Computed values

Formula, System, expt., Method, Remark, Maximum zone-center phonon frequency (no LO-TO splitting) [cm-1]
rutile-type SiO₂, under uniaxial strain of -1.2% in the [110] direction, "unstrained SiO2 (rutile (stishovite), P42/mnm): highest zone-centre phonon 967 cm⁻¹ (Raman scattering)", PBE, without LO-TO splitting, 919